First-principles data

DFT (r2SCAN) run on orthorhombic TmMg3Au2 [Pmc21] finished: ratio of the second-greatest to the greatest of the three principal plasma energies = 0.85, share of sunlight that a flat surface absorbs = 28 %, transmittance of daylight through a film 10 nm thick = 24 %, plasmonic quality −ε1/ε2 at 633 nm = 0.72, reflectance at 633 nm = 69 %, contrast of the reflectance between polarisations at 633 nm = 10 points
HSEsol run on chalcopyrite BeGeAs2 finished: net moment = 0.00 μB/atom
DFT (r2SCAN) run on CsCl-type YCd finished: bulk modulus = 62 GPa
r²SCAN+rVV10 run on Ba(BF4)2 [C2/m] finished: net moment = 0.00 μB/atom
r²SCAN+U run on sodalite-type tetracalcium trialuminate finished: energy of formation = -3.37 eV/atom
DFT (r2SCAN) run on Y3InO6 [Ia-3] finished: bulk modulus = 151 GPa
DFT (r2SCAN) run on orthorhombic Sr2ZnSi3 [Imm2] finished: bulk modulus = 57 GPa
hybrid DFT (HSE06) run on orthorhombic MgZn2S3 [Cmc21], temperature: 300 finished: lattice thermal conductivity in its best direction at 300 K by the Boltzmann equation in HSE06 = 16.65 W/(m K), mean lattice thermal conductivity with one isotope of each element at 300 K by the Boltzmann equation in HSE06 = 15.92 W/(m K), share of the heat-carrying phonons' scattering that is by four-phonon collisions at 300 K by the Boltzmann equation in HSE06 = 9.7 %, free path beyond which half of the heat is carried at 300 K by the Boltzmann equation in HSE06 = 283.1 nm, lattice thermal conductivity along a at 300 K by the Boltzmann equation in HSE06 = 14.43 W/(m K), lattice thermal conductivity along b at 300 K by the Boltzmann equation in HSE06 = 15.32 W/(m K)
G0W0 with spin-orbit coupling run on La2S3 [P21/m] finished: calculated band gap = 2.48 eV; vs observed: La2S3 (phase not stated): band gap = 3.0 eV
DFT (r2SCAN) run on monoclinic Ag8Au3 [C2/m] finished: energy of formation = -0.06 eV/atom
DFT (r2SCAN) run on CaMn4Al8 [I4/mmm], (101) surface finished: surface energy = 1.47 J/m2
r²SCAN, intrinsic part, bands filled at 300 K run on cubic Lu4IrCd [F-43m] finished: spin Hall conductivity in r2SCAN with the spin along its own flow = 0 ħ/e S/cm, spin Hall conductivity in r2SCAN = 439 ħ/e S/cm
DFT (r2SCAN) run on orthorhombic Mn2CoSn [Imm2] finished: volume = 15.1 Å³/atom
DFT (r2SCAN) run on monoclinic Ca2RuIrO6 [P21/c] (remark: the magnetic order is undecided) finished: net moment = 0.30 μB/atom
Meep, on r²SCAN run on rhombohedral YHf3N4 [R-3m] finished: wire-grid extinction ratio at 248 nm = 16.2 dB, wire-grid transmittance at 248 nm = 58 %
hybrid DFT (HSE06) run on orthorhombic Lu3B5O12 [Pmna] finished: calculated least direct gap = 7.24 eV
Boltzmann equation in r²SCAN, with Ge's mass set to 28.1 run on GeSiS4 [I-4], temperature: 300, mass of: Ge, mass: 28.1 finished: share of the lattice thermal conductivity that is tunnelling between modes at 300 K by the Boltzmann equation in r2SCAN, with one element's mass changed = 1.00 %, share of the heat-carrying phonons' scattering that is by four-phonon collisions at 300 K by the Boltzmann equation in r2SCAN, with one element's mass changed = 11.0 %, free path beyond which half of the heat is carried at 300 K by the Boltzmann equation in r2SCAN, with one element's mass changed = 43.8 nm, lattice thermal conductivity along a at 300 K by the Boltzmann equation in r2SCAN, with one element's mass changed = 10.10 W/(m K), lattice thermal conductivity along b at 300 K by the Boltzmann equation in r2SCAN, with one element's mass changed = 10.10 W/(m K), lattice thermal conductivity along c at 300 K by the Boltzmann equation in r2SCAN, with one element's mass changed = 12.97 W/(m K)
r²SCAN+D4 run on monoclinic Ga(NH3)2F3 [C2/m] finished: density = 2.78 g/cm³, energy above competing phases = -1 meV/atom
r²SCAN+rVV10, for the best-conducting or the mean polarisation run on Ti8C3N4 [C2/m] (remark: above a zero of ε1 at 2.32 eV that is too damped to count) finished: energy of the lowest plasmon for the best-conducting or the mean polarisation = 12.43 eV
DFT (r2SCAN) run on rhombohedral Hf3Ti2Al3 (01-15) surface [R-3m] finished: work function = 3.58 eV
r²SCAN+rVV10, from the optical spectrum run on orthorhombic Er6Ga2Al [Pnma], wavelength: 633, thickness: 10 finished: plasma energy of the free electrons = 2.33 eV
anisotropic Eliashberg theory in r²SCAN run on rhombohedral Rh3Zn4 [R-3] finished: superconducting temperature by anisotropic Eliashberg theory in r2SCAN = 0.0 K
DFT (r2SCAN) run on hexagonal ScAlCO [P63mc] finished: density = 3.58 g/cm³, energy above competing phases = -36 meV/atom, cohesive energy = 6.45 eV/atom
hybrid DFT (HSE06) run on monoclinic lutetium pyrosilicate [C2/m] finished: calculated band gap = 6.54 eV; vs observed: optical gap = 7.15 eV (10 K, exciton peak in synchrotron VUV luminescence excitation)
DFT (r2SCAN) run on tetragonal Sr3GeO5 (101) surface [I4/mcm] finished: ionization energy = 4.58 eV
hybrid DFT (HSE06) run on Cd3Te2Se [Cc] finished: calculated band gap = 1.47 eV
DFT (r2SCAN) run on tetragonal CaMg4Sn2 [P42/mnm] finished: shear modulus = 23 GPa, Young's modulus = 59 GPa
r²SCAN+rVV10 run on orthorhombic SmLuO3 [Pnma] finished: energy of formation = -3.82 eV/atom
Boltzmann equation in r²SCAN run on Sr3Ga2O6 [I4/mmm] finished: share of the lattice thermal conductivity that is tunnelling between modes at 300 K by the Boltzmann equation in r2SCAN = 9.67 %, ratio of the best direction's lattice thermal conductivity to the worst's at 300 K by the Boltzmann equation in r2SCAN = 1.38, lattice thermal conductivity in its worst direction at 300 K by the Boltzmann equation in r2SCAN = 4.52 W/(m K), mean width of the phonons, as a share of their frequency, at 300 K by the Boltzmann equation in r2SCAN = 2.96 %, mean lattice thermal conductivity at 300 K by the Boltzmann equation in r2SCAN = 5.66 W/(m K), mean lattice thermal conductivity in r2SCAN at 300 K in grains of 20 nm = 3.21 W/(m K)
DFT (r2SCAN) run on tetragonal ScMg8 [I4/mmm] finished: volume = 22.6 Å³/atom
B3LYP run on trigonal barium zincate [P3121] finished: energy of formation = -2.26 eV/atom
r²SCAN+DMFT at 600 K with U = 0.5 eV, J = 0.1 eV and a fixed double counting, paramagnetic, with an assumed rate for phonons run on orthorhombic Fe3Co5 [Cmmm], u: 0.5, j: 0.1, double counting: fixed, bands: r2scan, kelvin: 600 (remark: with mostly assumed scattering) finished: paramagnet's resistivity at 600 K by DMFT = 21 μΩ cm, paramagnet's Seebeck coefficient at 600 K by DMFT = -13 μV/K